Calculated properties

Crystal; Space group; Case; Functional; Remark; Result; observed
RbInTe2; I4/mcm; electrons; r²SCAN + spin-orbit coupling; -; "highest power factor over relaxation time (with a coefficient of at least 100 microvolt per K, 300 K) 2.6 ×10¹⁰ W/(m K² s); highest power factor over relaxation time (with a coefficient of at least 100 microvolt per K, 600 K) 23 ×10¹⁰ W/(m K² s)"; -
GeSiSe3; P-31m; 600 K; r²SCAN+rVV10; -; "cubic forces at classical thermal displacements percent of harmonic 25; four phonon percent of heat carrying phonons scattering 12; tunnelling percent of conductivity 15"; -
Y3BiO6; Cmc21; -; r²SCAN; signs depend on the cell's orientation; "second-harmonic coefficient (d33) -24.0 pm/V; second-harmonic coefficient (d32) -6.60 pm/V; second-harmonic coefficient (d31) -5.54 pm/V"; -
chalcopyrite silver gallium sulfide; I-42d; -; r²SCAN; -; "mean on site force constant (Ag) 46 N/m; mean on site force constant (Ga) 177 N/m; mean on site force constant (S) 148 N/m"; -
zircon erbium orthovanadate; -; 600 K; r²SCAN; -; "lattice thermal conductivity (a) 3.6 W/(m K); lattice thermal conductivity (b) 3.6 W/(m K); lattice thermal conductivity (c) 4.6 W/(m K)"; -
huntite-type yttrium gallium borate; -; -; r²SCAN; -; "energy above hull 5 meV/atom; cohesive energy 6.17 eV/atom; density 4.62 g/cm³"; -
Ba2MgP2; Cmc2_1; -; r²SCAN + spin-orbit coupling; -; "undoped conductivity over relaxation time (600 K) 2.7e-05 ×10¹⁸ per Ω m s; undoped conductivity over relaxation time (900 K) 0.0028 ×10¹⁸ per Ω m s"; -
PdNb2O6; C2/c; -; r²SCAN; -; "rms displacement at 298 K (Pd, a) 0.075 Å; rms displacement at 298 K (Pd, b) 0.099 Å; rms displacement at 298 K (Pd, c) 0.061 Å; rms displacement at 298 K (Nb, a) 0.072 Å; rms displacement at 298 K (Nb, b) 0.071 Å; rms displacement at 298 K (Nb, c) 0.064 Å"; -
SrMn(BO3)2; R-3; -; r²SCAN+U; -; "rms displacement at 298 K (Sr, c) 0.076 Å; rms displacement at 298 K (Sr, perpendicular to c) 0.088 Å; rms displacement at 298 K (Mn, c) 0.071 Å; rms displacement at 298 K (Mn, perpendicular to c) 0.054 Å; rms displacement at 298 K (B, c) 0.080 Å; rms displacement at 298 K (B, perpendicular to c) 0.066 Å"; -
Sr3Ga3Ge2TaO14; P321; -; r²SCAN; -; formation energy -2.60 eV/atom; -
Ho2S3; P21/m; -; r²SCAN; -; "electronic permittivity 6.06; ionic permittivity 9.36; refractive index 2.46; birefringence 0.017; reflectance below the gap 0.178; electronic polarisability 17.5 Å³ per formula unit"; -
Ba2TiO4; P21/c; electrons; r²SCAN + spin-orbit coupling; -; "Seebeck coefficient at 600 K (doping 1e+18 per cm³) -675 μV/K; Seebeck coefficient at 600 K (doping 1e+19 per cm³) -478 μV/K; Seebeck coefficient at 600 K (doping 1e+20 per cm³) -289 μV/K; Seebeck coefficient at 600 K (doping 1e+21 per cm³) -136 μV/K"; -
Na2CoGeO4; Pc; -; r²SCAN+U; -; "nearest neighbours (Ge–O) 1.76 Å; nearest neighbours (Co–O) 1.96 Å; nearest neighbours (Na–O) 2.25 Å"; -
Al7BN8; Cm; 600 K; r²SCAN; -; "lattice thermal conductivity (a) 20 W/(m K); lattice thermal conductivity (b) 19 W/(m K); lattice thermal conductivity (c) 19 W/(m K)"; -
ZrP2S6; P42/m; -; r²SCAN; -; "band gap's slope at 300 K (by vibrations at a fixed lattice) -0.43 meV/K; band gap's zero point shift (by vibrations at a fixed lattice) -139 meV; band gap's shift at 300 K (by vibrations at a fixed lattice) -216 meV"; -
cesium manganese iodide; P6_3/mmc; -; r²SCAN+U+rVV10; -; volume 39.7 Å³/atom; volume 40.42 Å³/atom (diffraction)